Calculations on tetragonal Ba3ScRhBi4 in #115 with r2SCAN yield a magnetic moment of 0.00 μ_B/atom.

With r2SCAN, we obtain for monoclinic ScSiO3 in #15 a magnetic moment of 0.00 μ_B/atom.

Calculations on beta-NaFeO2-type LiGaSe2 with HSE06 yield a magnetic moment of 0.00 μ_B/atom.

Calculations on monoclinic CsTe3I in #5 with r2SCAN yield an atomic volume of 43.5 A^3/atom.

With r2SCAN, we obtain for monoclinic BaMo2O7 in #14 a magnetic moment of 0.00 μ_B/atom.

With r2SCAN+DMFT at 600 K with a fixed double counting, paramagnetic, we obtain for trigonal Li3Pd2Ga4 in #164 a paramagnetic DMFT band gap of 0.0 eV, a DMFT mass enhancement 1/Z of 1.01, a Sommerfeld constant per formula unit calculated within DMFT of 5.2 mJ/(mol K²), a maximum DMFT instantaneous local moment √⟨m_z²⟩ of 0.72 μ_B and a largest long-lived local moment of the paramagnet along a single axis from dynamical mean-field theory of 0.02 μ_B.

With r2SCAN, we obtain for monoclinic YAl3O6 in #15 a shear modulus μ of 90 GPa and an elastic modulus of 230 GPa.

With PBEsol+DMFT at 600 K with a fixed double counting, we obtain for orthorhombic Ti3Cr2PdGe3 in #38 (double counting: fixed, kelvin: 600) a magnetic-ion character at the poorer band edge in DMFT, set to 0 if gapless or if a wide band determines the gap of 0.00 %.

With r2SCAN+rVV10, we obtain for monoclinic TiMoO4F2 in #11 a B_0 of 60 GPa.

Calculations on orthorhombic NaCaSb in #62 with r2SCAN yield an atomic volume of 31.5 A^3/atom.

Calculations on orthorhombic ZnIn2SiN4 in #31 with r2SCAN yield an E_form of -0.50 eV per atom.

With r2SCAN+rVV10, we obtain for monoclinic Y2MoO5(O2) in #4 a density of 5.36 g cm⁻³, a decomposition energy (negative if stable) of 104 meV per atom and a cohesive energy of 6.30 eV per atom.

Calculations on tetragonal YFe2Ge2 in #139 (double counting: fixed, bands: r2scan, kelvin: 600) with r2SCAN+DMFT at 600 K with a fixed double counting yield a magnetic-ion character at the poorer band edge in DMFT, set to 0 if gapless or if a wide band determines the gap of 0.00 %.

Calculations on tetragonal Cr2SnGe in #139 with r2SCAN yield an atomic volume of 17.8 A^3/atom.

With r2SCAN+rVV10, we obtain for PtZrIrS5 in P2/m an E_form of -0.94 eV per atom.

Calculations on triclinic CrRuO5 in #1 with r2SCAN+rVV10 yield a density of 3.97 g cm⁻³, a decomposition energy (negative if stable) of 52 meV per atom and a cohesive energy of 4.98 eV per atom.

With r2SCAN+rVV10, we obtain for CuV2Se4 in Fd-3m a maximum on-site magnetic moment of 1.65 μ_B, a magnetic polarization J of 0.26 T, a spin polarization ratio at the Fermi energy (absolute value) of 81 % and an energy by which FM order is favored over the best competing order of 24 meV per magnetic atom.

With r2SCAN, we obtain for tetragonal Fe5Co6Si4 in #115 a magnetic moment of 1.33 μ_B/atom.

Calculations on a (21-31) slab of hexagonal Mn3Al in #194 with r2SCAN yield a surface energy per unit area of 1.84 J/m².

Calculations on tetragonal Cs2Au2Sn in #139 with r2SCAN yield an E_form of -0.33 eV per atom.

With r2SCAN, we obtain for orthorhombic V2Mn2Fe2GeSi4 in #72 a shear modulus μ of 102 GPa and an elastic modulus of 249 GPa.

Calculations on monoclinic Pt2O2(SeO3) in #11 with r2SCAN+rVV10 yield an atomic volume of 12.9 A^3/atom.

Calculations on MgTaO in P4/nmm with r2SCAN yield a density of 9.79 g cm⁻³, a decomposition energy (negative if stable) of 95 meV per atom, a cohesive energy of 6.06 eV per atom and a density of states at the Fermi energy of 0.39 per eV per atom.

Measurements on Sb2O4 (phase not stated) find a formation enthalpy of -209 kcal/mol. Measurements on SbO2 (Pna21) find a volume of 12.83 Å³/atom (diffraction). Calculations on rhombohedral SbO2 in #160 with a learned potential, on a structure that the potential relaxed and DFT didn't yield a V_MLIP (MLIP-relaxed geometry, not DFT-relaxed) of 16.09 A^3/atom, an E_f (MLIP energy and geometry, not DFT-relaxed) of -1.426 eV per atom and a machine-learned force field energy above the hull of competing phases (MLFF-optimised geometry, not optimised by DFT) of 173 meV per atom.